cubic LiPZn (F-43m, no. 216)
functional: GW (G0W0@PBE)
calculated smallest direct gap: 2.586 eV

cubic BaO3Sn, uniaxially strained by -1.5% along [001], zero transverse strain
functional: PBE0@PBE
calculated smallest direct gap: 3.350 eV
measured: unstrained BaO3Sn (cubic perovskite, Pm-3m): smallest direct gap 3.1 eV (single crystal, optical transmission)

cubic perovskite AlLaO3, biaxially strained by -0.75% in the (001) plane
functional: HSE06@PBE
calculated smallest direct gap: 5.242 eV
measured: unstrained AlLaO3 (R-3c): band gap 5.6 eV (single crystal, optical measurement)

Lu2CdSe4 (Fd-3m), +1.5% biaxial strain in the (110) plane
functional: PBE+D3(BJ)
calculated smallest direct gap: 0.505 eV

monoclinic ordered Mg0.25Cd0.25Zn0.5O (Cm, no. 8)
functional: DFT (PBE)
calculated smallest direct gap: 0.897 eV

3C-CGe, biaxially strained by -1% in the (001) plane
functional: revPBE+D3(BJ)
calculated smallest direct gap: 4.298 eV

trigonal Cd3S2Se (P-3m1, no. 164)
functional: hybrid DFT (HSE06)
calculated smallest direct gap: 1.407 eV

AlGa3Sb4 (P-43m), -2.4% uniaxial strain along [111]
functional: DFT (PBE)
remark: doubtful: the gap is so narrow that the bands may be crossed or inverted
calculated smallest direct gap: 0.140 eV

tetragonal ordered Ga0.875Al0.125P (P-4m2, no. 115), biaxially strained by -2.4% in the (001) plane
functional: r2SCAN+D3(BJ)
calculated smallest direct gap: 1.903 eV

tetragonal O2Sn (P4_2/mnm, no. 136), same cell size and shape as WO2
functional: HSEsol
calculated smallest direct gap: 3.421 eV
measured: O2Sn (P42/mnm): band gap 3.5 eV (n-type electrode)

hexagonal C2SiZr (P6_3mc, no. 186), ε_[0001] = -0.75%, uniaxial
functional: HSE06@PBE
calculated smallest direct gap: 1.670 eV

zincblende GaN, ε_[001] = +1.5%, uniaxial
functional: GW (G0W0@PBE)
calculated smallest direct gap: 2.340 eV
measured: unstrained GaN (β, F-43m): band gap 3.23 eV (300 K, direct)